double perovskite Ba₂MgWO₆ by PBEsol => compression modulus 135 GPa; vs observed: bulk modulus = 137 GPa (powder, high-pressure equation of state)
scheelite-type PrAsO₄, (001) slab, slab: large by the study of adsorption in HSE06 (starting from r2SCAN's structures) => HSE06-calculated hydrogen adsorption energy ΔE_H 0.904 eV
Ba₂Ga₃Ge (space group Fmmm) by r2SCAN => modulus of rigidity (G) 38 GPa, E-modulus 88 GPa
rock-salt NaF (space group Fm-3m) by r2SCAN => atomic volume 12 A^3/atom; vs observed: volume = 12.49 Å³/atom (341 K, diffraction)